Crystal  Symmetry  lab value  Method  Volume [Å³ per atom]
Cs₃La₂Br₉  R-3c, no. 167  -  r²SCAN+rVV10  38.4
Eu₂(C₄O₄)₂(C₂O₄)·4H₂O  P2₁/c, no. 14  -  r²SCAN+rVV10  11.1
BaB₁₂H₁₂ (barium dodecahydro-closo-dodecaborate)  P31c, no. 159  -  r²SCAN  10.8
Ag₂CuPdCl₆  P1, no. 1  -  r²SCAN+U+rVV10  22.4
NiMo3S4  P-1  -  r²SCAN  16.8
Li₂SrPH  Cmcm, no. 63  -  r²SCAN  16.2
Hf₂TiNi₂Pd₂As₄  Pm, no. 6  -  r²SCAN  16.4
Rb3AgNi2Cl9  P-3m1  -  r²SCAN+U  24.2
NpTeI  Pmmn, no. 59  -  r²SCAN+rVV10  40.8
Ca₃MgSe₄  P4/mmm, no. 123  -  r²SCAN+rVV10  24.5
Sr₆ZnOs₂O₁₂  C2/m, no. 12  -  r²SCAN  14.0
SrYAuTe₃  Pnma, no. 62  -  r²SCAN+rVV10  30.2
Y₂Pd₃  Immm, no. 71  -  r²SCAN  20.6
CaGa₂Sb₂O₇  R32, no. 155  -  r²SCAN  15.9
CsGa₃(SeO₃)₂F₆  P6₃mc, no. 186  volume 14.75 Å³/atom (273 K, diffraction)  r²SCAN  14.9
ErCuPb  P6₃mc, no. 186  -  r²SCAN  21.8
CsMnFe₂Br₈  Cm, no. 8  -  r²SCAN+U+rVV10  32.8
Mn₂P₄O₁₃  P2₁/c, no. 14  -  r²SCAN+U  12.3
La₂PdGa₄Al₃  P-4m2, no. 115  -  r²SCAN  20.1
Mn₂(HPO₃)F₂  Pnma, no. 62  volume 11.86 Å³/atom (100 K, diffraction)  r²SCAN+U  11.9
Ba₄PI₃  Cmmm, no. 65  -  r²SCAN+rVV10  40.5
Mn₂ZnGe  P4/mmm, no. 123  -  r²SCAN  14.1
Ba₂AmIrO₆  Fm-3m, no. 225  -  r²SCAN  14.9
Ca₃Pd₂Sb₃  Cmcm, no. 63  -  r²SCAN  24.5
Rb₆Sn₂S₇  P2₁2₁2₁, no. 19  -  r²SCAN+rVV10  32.7
HfZrCoCu  F-43m  -  r²SCAN  16.6
Pd2RhSb  P4/mmm  -  r²SCAN  15.8
MnIrS₃  R-3, no. 148  -  r²SCAN  17.4
CdMnCrS₄  Imma, no. 74  -  r²SCAN  19.8
Zr₃CoZn  C2/m, no. 12  -  r²SCAN  19.1
Y₂ScIn₂  P4/mbm, no. 127  -  r²SCAN  27.4
C₈H₁₈Cl₆N₁₀P₆  P-1, no. 2  volume 11.79 Å³/atom (120 K, diffraction)  r²SCAN+rVV10  11.5